DFT results

gadolinium titanate pyrochlore was studied in r²SCAN, where its atomic volume equals 12.0 Å³/atom.
GaNi3Sc2Si4 (Ibam) was studied in r²SCAN, where its atomic volume equals 14.1 Å³/atom.
In the lab, AgCaAs (P-62m) shows a volume of 21.32 Å³/atom (diffraction). Within r²SCAN, AgCaAs (P-62m) is found to have an atomic volume of 21.4 Å³/atom.
ZnB2O4 (zinc metaborate) (R-3) was studied in r²SCAN, where its atomic volume equals 8.4 Å³/atom.